- ordered Sn$_{0.5}$Ge$_{0.25}$Si$_{0.25}$ (R3m, #160), +1.2% uniaxial strain along [11-20]: PBE volume 29.1 Å³/atom
- LiScO2 (P41212): PBEsol volume 12.8 Å³/atom
- SnCu$_{3}$Ag$_{3}$P (Pmm2, #25): PBEsol volume 15.2 Å³/atom
- NbTa$_{2}$HfO$_{8}$ (Imm2, #44), -2% uniaxial strain along [010]: PBE volume 12.1 Å³/atom
- WTaC$_{2}$ (P3m1, #156), -3.6% uniaxial strain along [1-100]: PBE volume 13.4 Å³/atom
- NiRu (P4/mmm): PET-OMat-S (machine-learned potential) volume 12.3 Å³/atom
- WVSi$_{4}$ (C2/m, #12): r2SCAN volume 13.0 Å³/atom
- InBaAs (P6$_{3}$/mmc, #194): PBEsol volume 30.6 Å³/atom
- Ti$_{3}$CaBa$_{2}$O$_{9}$ (P4/mmm, #123): rigid-ion Morse (force field) volume 12.4 Å³/atom
- AuAgGa4 (Pmn21), +1.6% biaxial strain in the (010) plane: PBEsol volume 17.9 Å³/atom
- GaMn$_{2}$CrN (P4/mmm, #123): LDA volume 10.2 Å³/atom
- anhydrous magnesium chloride (P$\bar{4}$m2, #115): PBE+D3(BJ) volume 26.2 Å³/atom; vs experimental value: MgCl2 (P-3m1): volume 22.68 Å³/atom (diffraction)